At the DFT (PBEsol) level, trigonal LiHf2N3 in P-3m1 shows a static dielectric constant ε_0 of 31.5. According to DFT (PBEsol), tetragonal Gd2BiO2 in I4/mmm (biaxially strained by -2% in the (001) plane) has a cell parameter a of 3.793 Å, a cell length c of 13.68 Å, a calculated density of 9.373 g/cm^3, an average nearest-neighbour interatomic distance of 2.483 Å, a shortest Gd–X distance (X in the first shell) of 2.228 Å and a longest Gd–X distance (X = first-shell neighbor) of 2.228 Å. In experiments on unstrained Gd2BiO2 (I4/mmm), a = 3.918 Å (powder). According to r2SCAN meta-GGA, Nb2TiMo in C2/m has an electron-phonon coupling constant λ of 1.095 and an electron mean free path (EMFP) at 300 K of 2.706 nm. When Nb2TiMo (alloy, Im-3m) is measured, the electron–phonon coupling constant is 0.55 (by McMillan's formula, McMillan formula from Tc and Debye temperature). At the HSE06 hybrid DFT level, Hf2AlN MAX phase shows a softest optical mode frequency at q = 0 (negative if unstable) of 61.15 cm-1. According to PET-OMat-S (machine-learned potential), trigonal Cs2PbMnBr6 in P-3m1 has a ΔH_f of -1.41 eV per atom. According to r2SCAN meta-GGA, Ge5SnS5Te in P3m1 (remark: doubtful: it relaxed to a cell whose proportions differ from the given one's by over 8%) has a B_0 of 17 GPa. At the PBE0 level, tetragonal K3Zn2F7 in I4/mmm shows a calculated bandgap of 7.38 eV. At the r2SCAN meta-GGA level, BeCd3SeTe3 in R3m shows a m_e* of 0.14 m₀. At the PET-OMat-S (machine-learned potential) level, rhombohedral Ga4C3 in R-3m (biaxially strained by +0.8% in the (0001) plane) (remark: without LO-TO splitting) shows a highest phonon wavenumber at q = 0 (without LO–TO splitting) of 631 cm-1. According to DFT (PBEsol), monoclinic TaNbMoP3 in Cm has a ΔH_f of -0.95 eV per atom. According to DFT-LDA, AlB2-type hafnium diboride has a density of states within about 0.4 eV of the Fermi energy of 0.093 states/eV per atom. At the EAM (force field) level, trigonal MoPt2Au2 in P-3m1 (uniaxial strain ∥ [1-100]: +2%) (remark: without LO-TO splitting) shows a highest phonon wavenumber at q = 0 (without LO–TO splitting) of 189 cm-1. According to rVV10, monoclinic CaPb2BrCl5 in Cm has a m_e* of 0.63 m₀. According to TM, trigonal Cr2MoVN4 in P3m1 (biaxially strained by +1.6% in the (0001) plane) has a density of states within about 0.2 eV of the Fermi energy of 0.552 states/eV per atom, an energy difference ΔE with respect to the unstrained lattice of 9.157 meV atom⁻¹ and a mean in-plane stress σ_∥ (positive = tensile) of 10.52 GPa. At the r2SCAN meta-GGA level, tetragonal AlB4N5 in I-4m2 (uniaxial strain ∥ [110]: +1%) shows a softest optical mode frequency at q = 0 (negative if unstable) of 258.9 cm-1, a Tr(κ_L)/3 at 300 K of 232.6 W/(m K), a κ_lat ⊥ c at 300 K of 285.5 W/(m K) and a mean phonon thermal conductivity κ_ph at 300 K, excluding phonon-isotope scattering of 272.7 W/(m K). According to DFT (PBEsol), rhombohedral CsLaSTe in R3m has a calculated minimum direct band gap of 1.959 eV. According to r2SCAN+rVV10, r-BN in R3m (-1% uniaxial strain along [11-20]) has an atomic volume of 8.7 Å^3/atom. Experimentally, unstrained BN (F-43m) has a volume of 5.91 Å³/atom (diffraction). According to r2SCAN meta-GGA, BeCd4S5 in I-4 (at 1 GPa) has an atomic volume of 22.3 Å^3/atom. At the DFT (PBEsol) level, AlVO4 in F-43m shows a Poisson's ratio (Voigt–Reuss–Hill average) of 0.393, a polycrystalline longitudinal sound velocity of 8.341 km s⁻¹, a v_t (polycrystal) of 3.510 km s⁻¹ and a Debye temperature from elastic constants of 427.9 K. At the r2SCAN+D3(BJ)-ATM level, rhombohedral MgAgCl3 in R-3 (biaxially strained by +4.5% in the (0001) plane) shows an energy difference ΔE with respect to the unstrained lattice of 16.98 meV atom⁻¹ and a mean in-plane stress σ_∥ (positive = tensile) of 2.468 GPa. According to r2SCAN+D3(BJ)-ATM+SOC, TiNb2Ga in P42/mmc has a calculated bandgap of 0.00 eV. According to MS0, Al4N3P in P-43m (+2.25% biaxial strain in the (001) plane, other dimensions held) has an energy difference ΔE with respect to the unstrained lattice of 13.19 meV atom⁻¹ and a mean in-plane stress σ_∥ (positive = tensile) of 7.494 GPa. According to PET-OMat-S (machine-learned potential), A15 trichromium silicide (biaxially strained by -2.4% in the (110) plane) (remark: without LO-TO splitting) has a highest phonon wavenumber at q = 0 (without LO–TO splitting) of 468 cm-1. According to DFT (PBEsol), tetragonal InGaB2N4 in I-42m (biaxially strained by +0.8% in the (110) plane) (remark: without LO-TO splitting) has a highest phonon wavenumber at q = 0 (without LO–TO splitting) of 888 cm-1.